LiMnN (space group Fddd) was studied in r2SCAN meta-GGA, where its ΔHf equals -0.53 eV atom⁻¹.
Within DFT (PBE), Sn3Ca5 (space group I4/mcm, tetragonal) is found to have a ΔHf of -0.65 eV atom⁻¹.
Within r2SCAN meta-GGA, L12 Al3Zr is found to have a ΔHf of -0.50 eV atom⁻¹. Measurements on Al3Zr (I4/mmm) find a formation enthalpy of -196 kJ/mol (Knudsen effusion).
Mg2CaSb2 (space group P-3m1, trigonal) was studied in DFT (PBE), where its ΔHf equals -0.73 eV atom⁻¹.
TaInS2 (space group P-6m2, hexagonal) was studied in r2SCAN+rVV10, where its ΔHf equals -1.02 eV atom⁻¹.
Ru3TaB (space group Pm-3m, cubic) was studied in r2SCAN meta-GGA, where its ΔHf equals -0.34 eV atom⁻¹.
Within r2SCAN+rVV10, SnHfO3 (space group R-3c, rhombohedral) is found to have a ΔHf of -2.66 eV atom⁻¹.
Within r2SCAN meta-GGA, Ag2ICl (space group R32, rhombohedral) is found to have a ΔHf of -0.39 eV atom⁻¹.
Within PBE0, Rb2CsF6 (space group C2/m, monoclinic) is found to have a ΔHf of -1.88 eV atom⁻¹.
GaAgTl2F6 (space group R-3, rhombohedral) was studied in r2SCAN meta-GGA, where its ΔHf equals -2.23 eV atom⁻¹.
Rb2NaBa2BiI4 (space group P2/m) was studied in r2SCAN meta-GGA, where its ΔHf equals -1.60 eV atom⁻¹.
Within DFT (PBE), LaBaON (space group P21/c, monoclinic) is found to have a ΔHf of -1.86 eV atom⁻¹.